Computed values

GGA-PBEsol run on FeGeSi(010) slab (#46), 8.5 Å thin film finished: density of states N(E) averaged over approximately EF ± 0.2 eV = 0.620 states/eV per atom, near-EF spin polarization = -14.34 %, largest single-site spin moment (m_max) = 1.155 Bohr magnetons
SevenNet-0 (machine-learned potential) run on LiMg7 (#187), Zn incorporated on the Mg sublattice (site 3 of 3), +0.5% biaxial strain in the (0001) plane, 1/21 doping finished: substitutional energy = -0.1 eV
revPBE run on BaIn4Si3 (#123), Ge incorporated on the Si sublattice (8-fold site), 16.7% Ge-doped finished: density of states N(E) averaged over approximately EF ± 0.4 eV = 0.481 states/eV per atom
LDA run on PdNi3GeSi(010) slab (#11), 5.6 Å thin film finished: density of states N(E) averaged over approximately EF ± 0.2 eV = 0.596 states/eV per atom
GGA-PBE run on Ge3Si (P3m1), (11-20) surface, 7.9 Å film, hydrogen-capped finished: calculated electronic band gap = 1.4 eV
GGA-PBE run on BaPCl(010) slab (#9), 4.7 Å thin film (remark: doubtful: it includes the strain energy of another functional's geometry) finished: E_surf = 0.2 J m⁻²
GGA-PBE run on wurtzite CdS(11-20) slab, 8.4 Å thin film finished: ionization energy = 6.1 eV; vs experimental value: CdS (P63mc): ionisation energy = 7.26 eV (photoemission)
GGA-PBE run on delta-WN(11-20) slab, 7.1 Å thin film finished: density of states N(E) averaged over approximately EF ± 0.2 eV = 0.625 states/eV per atom
r²SCAN run on NaI (Fm-3m), (110) surface, 11.3 Å film finished: E_surf = 0.2 J m⁻²
r2SCAN+rVV10 run on NaCO2 (P21/c), (001) surface, 20.8 Å film finished: vacuum work function = 4.5 eV
PBE+D3(BJ) run on ZrSnSe4 (P2/m), sheet, 2 layers finished: avg. NN distance rNN = 2.690 Å, geometric thickness (center to center of the outermost atoms) = 9.299 Å, mean spacing of neighbouring layers = 6.089 Å
GGA-PBEsol run on Sn9Si (Cm) finished: density of states N(E) averaged over approximately EF ± 0.4 eV = 0.101 states/eV per atom
PET-MAD-S 1.6 (machine-learned potential) run on Cd2AsCl (P3m1) finished: Voigt–Reuss–Hill shear modulus = 10.33 GPa, polycrystalline Young's modulus (Hill) = 27.93 GPa, stiffness matrix element C11 = 67.26 GPa, stiffness matrix element C12 = 41.52 GPa, stiffness matrix element C13 = 17.76 GPa, stiffness matrix element C33 = 31.09 GPa
PET-MAD-S 1.6 (machine-learned potential) run on Sn2GeSi5 (#8), P incorporated on the Si sublattice (site 8 of 10), substituted fraction x = 1/30 finished: substitutional energy = 0.4 eV
r²SCAN run on TaMoCN(11-20) slab (#187), 9.0 Å thin film finished: vacuum work function = 3.4 eV
GGA-PBE run on zinc-blende CuCl (F-43m), (110) surface, 5.6 Å film (remark: doubtful: it includes the strain energy of another functional's geometry) finished: E_surf = -0.1 J m⁻²